Compound; Symmetry; Functional; Remark; Result; observed
Y4N2Te2S; C2/m, no. 12; HSE06 hybrid DFT; -; "calculated smallest direct gap 1.77 eV; calculated SOC-corrected band gap 1.48 eV"; -
Li4Ti2V3O10; P-1, no. 2; r²SCAN+U; -; calculated smallest direct gap 0.96 eV; -
Tl2HgSiSe4; I-42m, no. 121; HSE06 hybrid DFT; -; "calculated smallest direct gap 1.43 eV; calculated SOC-corrected band gap 1.21 eV"; -
LiZnCl3; Cmc2_1, no. 36; r2SCAN meta-GGA; -; calculated smallest direct gap 5.09 eV; -
In2SnO5; Cmc2_1, no. 36; HSE06 hybrid DFT; -; "calculated smallest direct gap 2.96 eV; calculated SOC-corrected band gap 2.75 eV; mass density 6.34 g/cm3; energy relative to competing phases 44 meV per atom"; -
CdAsS3; C2/m, no. 12; HSE06 hybrid DFT; -; "calculated smallest direct gap 2.90 eV; calculated SOC-corrected band gap 2.57 eV"; -
Zn3WN4; Pmn21; HSE06 hybrid DFT; -; "calculated smallest direct gap 4.06 eV; calculated SOC-corrected band gap 3.83 eV"; band gap 4.0 eV (powder, diffuse reflectance)
hafnium titanate; P2/c, no. 13; r²SCAN+U; -; calculated smallest direct gap 3.96 eV; -
SrAl2O4; Pnma; HSE06 hybrid DFT; -; "calculated smallest direct gap 6.25 eV; calculated SOC-corrected band gap 6.25 eV"; SrAl2O4 (P21): band gap 6.5 eV, optical gap 6.5 eV (onset of fundamental absorption in VUV spectra)
K2TeSe3; P21/c; HSE06 hybrid DFT; -; calculated smallest direct gap 2.62 eV; -
K4Hf5O12; P-3m1, no. 164; HSE06 hybrid DFT; -; "calculated smallest direct gap 4.72 eV; calculated SOC-corrected band gap 4.72 eV"; -
holmium tantalate; P2/c, no. 13; HSE06 hybrid DFT; 4f levels left out; calculated smallest direct gap 6.13 eV; -